[scalar-relativistic Hartree-Fock] pair of neutral Li and Re atoms in vacuum, lowest-energy electronic solution found, vs. two non-interacting atoms (remark: not checked against measurements; lacks spin-orbit coupling, which matters here): interaction energy (1.3 Å apart) = 11.24 eV, interaction energy (1.4 Å apart) = 8.619 eV, interaction energy (1.5 Å apart) = 6.519 eV, interaction energy (1.6 Å apart) = 5.017 eV, interaction energy (1.8 Å apart) = 3.036 eV, interaction energy (2 Å apart) = 1.851 eV
[CCSD(T) with measured sublimation enthalpies] reaction IrH(PF3)4(g) + CH3OH(g) + 7/4 O2(g) → Ir(s) + 4 PF3(g) + CO2(g) + 5/2 H2O(g): reaction enthalpy at 298 K = -5.75 eV
[DD-RSH-CAM] zircon-type O4SiZr, substitutional As impurity at the O site (AsO): distance from the As atom to its nearest neighbour, Si (charge 0) = 2.12 Å, displacement of the As atom from the lattice site (charge 0) = 0.23 Å, distance from the As atom to its nearest neighbour, Si (charge -1) = 2.08 Å, displacement of the As atom from the lattice site (charge -1) = 0.49 Å
[LC-ωPBE-D3(BJ)/SMD//B3LYP-D4 with no outer waters] reaction of [Ru(H2O)6]³⁺ with C6H5O⁻ in water to give [Ru(C6H5O)(H2O)5]²⁺ and H2O, ligand, in any protonation state: phenolate (remark: the same calculation in ωB97M-V/SMD missed its lab check; the method's mean absolute error on like measurements is 8.8 log units): log10 of the binding constant at 25 °C = 21.6
[r2SCAN] orthorhombic Hf5P7Pd9 (space group No. 38), structure optimized with r2SCAN, axes chosen so that b > c > a: product ρλ of resistivity and mean free path (constant mean free path, along a) = 44.5 ×10⁻¹⁶ Ω m², product ρλ of resistivity and mean free path (constant mean free path, along b) = 98.9 ×10⁻¹⁶ Ω m², product ρλ of resistivity and mean free path (constant mean free path, along c) = 44.3 ×10⁻¹⁶ Ω m², product ρλ of resistivity and mean free path (constant mean free path, from the conductivity's mean over directions) = 54.4 ×10⁻¹⁶ Ω m²
[RPBE] cubic NTi (space group No. 225), at a constant hydrostatic tensile stress of 2 GPa: lattice constant a = 4.284 Å; vs observed: NTi (rock salt, Fm-3m) at ambient pressure: a = 4.24 Å (300 K)
[r2SCAN] amorphous phase of InGaZnO4 (3 K/ps quench), O atom (bonded to 1 In, 1 Ga and 1 Zn; 3.34 Å from the defect) at interstitial H (charge -1; as H on metal; nearest metals Zn at 1.8 Å, In at 2.0 Å, In at 2.4 Å, Ga at 2.7 Å and Ga at 2.7 Å) (remark: such values missed their lab check; a learned potential made the glass; usually not the lowest form at this charge): quadrupole coupling C_Q of ¹⁷O = 4.66 MHz, field-gradient asymmetry η = 0.83
[vdW-DF2] MeOH adsorbed on bare θ-TaN(0001), ending in Ta, adsorbed as the whole molecule, 1.12 per square nanometre (remark: the surface is metastable, as it has a lower form; at best metastable, as a reacted form is lower in r2SCAN+rVV10): shortest bond from adsorbate O to surface Ta = 2.29 Å
[rev-vdW-DF2] Mo(110) with one top-layer Mo atom replaced by Br, Br does not stay on-site when relaxed (remark: this method missed its lab check on pure metals): substitution energy (Br taken from gaseous HBr minus ½ H2, Mo returned to solid Mo) = -1.32 eV, segregation energy (from the like site 4.4 Å deep, negative if this site is favored) = -4.64 eV
[transition-state theory on PBE0-D3(BJ)] gas-phase reaction Hf(MeCp)2Me(OMe) + HF → Hf(MeCp)2MeF + MeOH (remark: not checked against measurements; the reactants first form a complex; the barrier from the reactants' complex may be much higher): log10 of the rate per molecule in s⁻¹ under 100 Pa of the co-reactant (200 °C) = 4.0, log10 of the rate per molecule in s⁻¹ under 100 Pa of the co-reactant (300 °C) = 3.6, log10 of the rate per molecule in s⁻¹ under 100 Pa of the co-reactant (400 °C) = 3.4
[PBEsol] rutile TiO2 with 2 Ti replaced by Ga and 1 oxygen vacancy in a supercell of 8 formula units, 0% biaxially strained (110) film, most favorable arrangement found, P1 structure, a ≤ b in the ideal rutile setting, single-domain fixed-strain response at 0 K (remark: the same calculation in r2SCAN+rVV10 missed its lab check; functionals disagree on whether it's polar; for one orientation of the dopants; the cell is polar, so this may be a frozen ferroelectric's response; r2SCAN+rVV10 missed a lab check of how strain shifts anatase's soft mode; undoped rutile TiO2 comes out much too soft): polarization induced by 1 MV/cm (normal to the film, in the softer sense) = 10.77 μC/cm², energy density stored at 1 MV/cm (normal to the film, in the softer sense) = 5.70 J/cm³
[HSE06 on r²SCAN geometries] amorphous In-Ga-Zn-O (In:Ga:Zn = 2:1:3), Ga atom (with a share of the trapped electrons; neighbours O at 1.86, 1.90 and 1.98 Å; nearest metal In at 2.62 Å; 3.84 Å from the defect) at interstitial H (charge -1; as a hydroxyl; nearest metals Zn at 2.4 Å, Zn at 2.5 Å, In at 2.6 Å, In at 2.6 Å and In at 2.7 Å) (remark: such values missed their lab check; a learned potential made the glass; metals trap two of the electrons, and in HSE06 such forms are almost never as stable as charge +1; includes a lasting rearrangement of the glass): quadrupole coupling C_Q of ⁷¹Ga = 28.0 MHz, field-gradient asymmetry η = 0.22
[transition-state theory on r²SCAN+rVV10] amorphous SiO2 with 4.1×10¹⁴ OH/cm², reaction [C7H18NO2Si]* + Ru(tmm)(CO)3 → [C7H18NO2Si]Ru(tmm)(CO)2* + CO (Ru(tmm)(CO)3 = tricarbonyl(trimethylenemethane)ruthenium) at a full inhibitor layer of (3-aminopropyl)triethoxysilane (bound by APTES + H* → SiC7H18NO2* + C2H6O; 1.4 per nm²), at a gas pressure of 10 Pa, in a 1.45 nm² simulation cell (remark: not checked against measurements; an unconfirmed saddle; one patch of a glass that a learned potential made; other bonds change too; the slab has a lower form; with estimated vibrations): log10 of the net rate per site in s⁻¹, ignoring competing reactions (150 °C) = -14.6, log10 of the net rate per site in s⁻¹, ignoring competing reactions (250 °C) = -12.1, log10 of the net rate per site in s⁻¹, ignoring competing reactions (350 °C) = -10.4
[PBE0-D3(BJ) on r²SCAN+rVV10 geometries] hydrogenated amorphous silicon-carbon alloy (a-SiC:H) with 42 at.% H (model composition Si40C44H60), one CO molecule, at the bottleneck of one simulation cell, in a ring of 9 Si and 9 C, centered 1.53 Å from the nearest atom of the unperturbed glass, shortest contact C–H 1.86 Å (remark: not checked against measurements; the glass is a bond-switching model; for the intact gas, which may also react with the glass; a lower path may be missing): barrier to permeation (highest point of the easiest path through the glass, relative to the free gas) = 1.78 eV, barrier to diffusion (highest point of the easiest path through the glass, relative to the lowest site) = 1.83 eV
[B2GP-PLYP-D3(BJ)//ωB97X-D3(BJ)] the gas-phase dissociation Mo(PF3)3 → Mo(PF3)2 + PF3 (remark: not checked against measurements; a ground state's spin is unsure): bond dissociation energy at 0 K = 2.94 eV
[harmonic transition-state theory on RPBE//rev-vdW-DF2] the reaction WOI* → WI* + O* on W(110): log10 of the forward rate constant in s⁻¹ (200 °C) = 1.2, log10 of the forward rate constant in s⁻¹ (300 °C) = 3.1, log10 of the forward rate constant in s⁻¹ (400 °C) = 4.5
[PBEsol] polar orthorhombic (Pca21) HfO2 with Sc on 6.25% of the cation sites and W on 3.12% of the cation sites, stress-free, one quasi-random Hf29Sc2WO64 cell, single domain, axis 1 the long one and 3 along the polarization as counted from fluorite (remark: not checked against measurements): elastic constant C44 = 89 GPa, elastic constant C55 = 88 GPa, elastic constant C66 = 128 GPa
[PBE0-D3(BJ)//ωB97X-D3(BJ)] gas-phase dissociative electron attachment e⁻ + In(CH2SiMe3)Cl2 → InCl2⁻ + CH2SiMe3 (remark: not checked against measurements): thermochemical threshold energy at 0 K = -0.55 eV
[LAK on r²SCAN geometries] amorphous Ga2O3 (a-Ga2O3), O atom (bonded to 3 Ga; 2.88 Å from the defect) at interstitial H (charge -1; as a hydroxyl; nearest metals Ga at 2.4 Å, Ga at 2.4 Å, Ga at 2.5 Å, Ga at 2.8 Å and Ga at 3.2 Å) (remark: such values missed their lab check; a learned potential made the glass; metals trap two of the electrons, and in HSE06 such forms are almost never as stable as charge +1; includes a lasting rearrangement of the glass): quadrupole coupling C_Q of ¹⁷O = 6.21 MHz
[r2SCAN] hexagonal MoSi2, Al interstitial defect (Al_{i}) (remark: the guest may have taken a host atom's site): distance from the Al atom to its nearest neighbour, Si (charge +1) = 2.43 Å
[LAK on r²SCAN geometries] amorphous In-Ga-Zn-O (In:Ga:Zn = 1:3:2), In atom (bonded to 6 O at 2.05 to 2.46 Å), defect-free quenched configuration #7 (remark: such values missed their lab check, which had only other elements; a learned potential made the glass; the sign means little, as η is near 1): quadrupole coupling C_Q of ¹¹⁵In = 285 MHz
[HSE06] m-HfO2, H–F complex (H_{i}–F_{i}), spin state with total moment 0 μB for defect charge 0 and 1 μB for defect charge -1 (remark: one charge is never the lowest (negative U); such values missed their lab check): relaxation energy (charge 0, from the geometry of charge -1) = 0.97 eV, Huang Rhys factor (charge 0, from the geometry of charge -1) = 25, effective phonon energy (charge 0, along the 0/-1 configuration coordinate) = 32 meV, effective phonon energy (charge -1, along the 0/-1 configuration coordinate) = 28 meV
[r²SCAN on r²SCAN+rVV10 geometries] non-crystalline Ta3N5, reaction Ta-N + H2O → Ta-OH + H-N of one molecule with one Ta-N bond, one scissile bond of 2.06 Å selected for a low-lying transition state, with 6 N around the target Ta and 3 Ta around the leaving N, whose other bonds are at 103° and 119° to it (remark: the same calculation in r2SCAN+rVV10 missed its lab check on reaction energies; a learned potential made the glass; other bonds change too; the search is unsure in glasses with a metal; the attacked bond doesn't fully break): reaction energy (from the free gas and the empty glass, negative if favourable) = -0.58 eV
[HSE06 on r²SCAN+rVV10 geometries] wurtzite AlN containing 16.7 at.% lanthanum relative to total cations, ε = +3% (biaxial), (0001) film, Al40La8N48 SQS supercell, collective wurtzite-to-wurtzite inversion via the layered-hexagonal geometry: theoretical band gap (at the transition state) = 3.2 eV